compound	symmetry	case	expt.	functional	remark	result
fcc Co	-	-	Young's modulus 199.7 GPa (β (fcc), 298 K), C11 225 GPa (298 K); Co (ε, hexagonal, P63/mmc): shear modulus 76 GPa	PBE	-	density of states N(E) averaged over approximately EF ± 0.2 eV 1.172 states/eV per atom; average Fermi velocity 3.740 10⁵ m/s; spin polarisation of the electronic states near the Fermi level -73.64 %; GH 100.6 GPa; aggregate Young's modulus Y (VRH) 261.6 GPa; second-order elastic constant C11 293.5 GPa
ε-Fe2N-type W2C	-	-	-	WC	-	density of states N(E) averaged over approximately EF ± 0.2 eV 0.583 states/eV per atom
AgAu2Sn	R3m	-	-	PBEsol	-	density of states N(E) averaged over approximately EF ± 0.2 eV 0.238 states/eV per atom
Fe3Sn	Pm-3m	keeping the Fe3Ga lattice	-	PBEsol	-	density of states N(E) averaged over approximately EF ± 0.2 eV 0.761 states/eV per atom; average Fermi velocity 2.253 10⁵ m/s; spin polarisation of the electronic states near the Fermi level -69.65 %; GH 99.09 GPa; aggregate Young's modulus Y (VRH) 267.4 GPa; second-order elastic constant C11 360.5 GPa
SnHgZnO3	Cm	at 8 GPa	-	RPBE	-	density of states N(E) averaged over approximately EF ± 0.2 eV 0.044 states/eV per atom
rock-salt SiC	Fm-3m	-	-	r²SCAN	-	density of states N(E) averaged over approximately EF ± 0.2 eV 0.084 states/eV per atom
4H-Ag	-	P63/mmc before relaxation	-	LDA	-	density of states N(E) averaged over approximately EF ± 0.2 eV 0.278 states/eV per atom
Hf2Ti2NbN5	R3m	-	-	PBE	-	density of states N(E) averaged over approximately EF ± 0.2 eV 0.370 states/eV per atom
ordered Ta0.5Nb0.5As0.5P0.5	Imm2	(001) plane strained biaxially by +0.75%	-	PBEsol	doubtful: the average over energy may be far from the value at the Fermi level itself, and can even change the other way	density of states N(E) averaged over approximately EF ± 0.2 eV 0.169 states/eV per atom
NiRu	P4/mmm	keeping the NiFe lattice	-	r²SCAN	-	density of states N(E) averaged over approximately EF ± 0.2 eV 1.055 states/eV per atom; average Fermi velocity 4.689 10⁵ m/s; largest local spin magnetic moment μ_spin 0.000 μ_B
MnFeNi	I4mm	(001) plane strained biaxially by +0.75%	-	PBEsol	doubtful	density of states N(E) averaged over approximately EF ± 0.2 eV 1.398 states/eV per atom; spin polarisation of the electronic states near the Fermi level 4.25 %; largest local spin magnetic moment μ_spin 0.322 μ_B; E_strain 26.79 meV atom⁻¹
vacancy-ordered double perovskite Cs2WCl6	Fm-3m	-	-	PBEsol	-	density of states N(E) averaged over approximately EF ± 0.2 eV 1.271 states/eV per atom; GH 7.77 GPa; aggregate Young's modulus Y (VRH) 19.78 GPa; second-order elastic constant C11 21.94 GPa; second-order elastic constant C12 10.89 GPa; second-order elastic constant C44 9.75 GPa